Simulation summary

We ran r2SCAN meta-GGA on EuC2 [I4/mmm] and found that its magnetic moment is 2.28 μB per atom. In the lab, EuC2 (C2/c) shows a saturation moment per atom of 2.233 μB (ceramic, 2.5 K, vibrating sample magnetometry up to 14 T).

We ran HSE06 hybrid DFT on Cu3Au-type Ni3Pt(111) surface (4.2 Å film) and found that its magnetic moment is 0.88 μB per atom.